We ran PET-OMat-S (machine-learned potential) on ordered In₀.₂₅Al₀.₁₂₅Ga₀.₆₂₅As in Cm, no. 8 and found that its formation energy is -0.31 eV per atom.
We ran PET-OMat-S+D3(BJ) (machine-learned potential) on Cd4Zn2SSe5 in P1 and found that its volume is 26.0 Å³ per atom.
When neutral antisite S on the Se sublattice (site 4 of 4) in ordered W₀.₅Mo₀.₅SSe in P1, no. 1 (24-atom supercell, referenced to the pure elements) is calculated with MACE-MPA-0+D3(BJ) (machine-learned potential), the formation energy is -0.49 eV.
When the (001) surface plane of silver in Fm-3m, no. 225 (18.2 Å thick film) is calculated with rev-vdW-DF2 (remark: doubtful: it includes the strain energy of another functional's geometry), the surface energy is 1.05 J/m². As measured, Ag (Fm-3m) has a mean surface energy of 1.13 J/m² (solid-vapor).
We ran PW91 on Ru substituting for Ni in Co₃NiSi₈ in Pm-3m, no. 221 (1 of 4 replaced) and found that its density of states within about 0.4 eV of the Fermi level is 0.327 states/eV per atom.
When a neutral Hf-on-Zr antisite in HfZrCN in P3m1 (36-atom cell) is calculated with PBE, the density of states within about 0.4 eV of the Fermi level is 0.304 states/eV per atom.
We ran PBE on P substituting for Ge (site 6 of 7) in ordered Ge₀.₈₇₅Sn₀.₁₂₅ in P3m1, no. 156 (1 of 28 replaced) and found that its substitution energy is 0.40 eV.
We ran GFN1-xTB (tight binding) on a neutral Ru vacancy in Ru in Fm-3m (27-atom cell, from the pure elements) and found that its formation energy is 0.67 eV.
We ran PBE on Li substituting for Mg (10-fold site) in Mg₃AsSb in Pm, no. 6 (1 of 18 replaced) and found that its lattice constant a is 4.316 Å, its lattice constant b is 4.668 Å, its lattice constant c is 6.614 Å, its mean distance from the doped site to its 10 nearest neighbours is 3.015 Å and its change in volume per atom is -1.177 %.
We ran PBE on molybdenum mononitride in P6₃/mmc, no. 194 and found that its lattice constant a is 2.859 Å, its lattice constant c is 11.40 Å, its density is 9.050 g/cm³, its mean distance to the nearest neighbour is 2.165 Å and its shortest distance between two atoms is 2.148 Å. When MoN (hexagonal) is measured, the density is 9.2 g/cm³ (298 K).
When Te substituting for As (next to 3 Mg and 1 Sn) in MgSnAs₂ in R3m, no. 160 (1 of 14 replaced) is calculated with PBE+D3(BJ), the density of states within about 0.4 eV of the Fermi level is 0.133 states/eV per atom.
When the (110) surface of rock-salt SnTe in Fm-3m (4.5 Å film) is calculated with LDA (remark: doubtful: it includes the strain energy of another functional's geometry), the surface energy is 0.31 J/m².
When a freestanding sheet of MoSeTe in P-3m1, no. 164 (2L) is calculated with LDA, the electron affinity is 3.81 eV.
When a neutral Se vacancy in Mg2Cd2SeTe3 in Pmmm (32-atom cell) is calculated with r2SCAN, the density of states within about 0.4 eV of the Fermi level is 0.103 states/eV per atom.
We ran EAM (force field) on CoCu₂ in I4/mmm, no. 139 and found that its lowest optical phonon at the zone centre (negative if imaginary) is 150.2 cm⁻¹.
When HfNbN₂ in P3m1, no. 156 is calculated with PBE, the density of states within about 0.4 eV of the Fermi level is 0.351 states/eV per atom.
We ran PBE on Zr substituting for W (site 2 of 3) in ordered W₀.₇₅Mo₀.₂₅B₂ in P3m1, no. 156 (8.33% Zr-doped) (remark: doubtful: the average over energy may be far from the value at the Fermi level itself, and can even change the other way) and found that its density of states within about 0.4 eV of the Fermi level is 0.278 states/eV per atom.
When a (101) film of Th2Al (about 9 Å thick, with Ga for the outermost Al) is calculated with PBEsol, the work function is 3.29 eV.
When KAgAlF₅ in Pmmm, no. 47 is calculated with PBE, the calculated band gap is 3.21 eV.
We ran PET-OMat-S (machine-learned potential) on the (010) surface of Ga4PAs2Sb in Cm (4.1 Å film) and found that its surface energy is 0.41 J/m².
When hcp zinc is calculated with PBE+D3(BJ), the density of states within about 0.2 eV of the Fermi level is 0.182 states/eV per atom and the mean Fermi velocity is 14.54 10⁵ m/s.
We ran PET-MAD-S 1.6 (machine-learned potential) on chalcopyrite silver aluminum selenide and found that its volume is 24.6 Å³ per atom. Experimentally, it has a volume of 23.83 Å³/atom (diffraction).
We ran PBE on Zn4S3Se in Amm2 and found that its lattice constant a is 3.901 Å, its lattice constant b is 7.806 Å and its lattice constant c is 11.03 Å.
When a neutral vacant Cd site (site 2 of 2) in ordered CdSn₀.₅Ge₀.₅O₃ in R3, no. 146 (supercell of 40 atoms) is calculated with PBE (remark: doubtful: the moment doesn't fit the electron count, so bands are partly filled on this k-mesh), the net spin moment of the cell is 1.805 μB and the largest spin moment on one atom is 0.169 μB.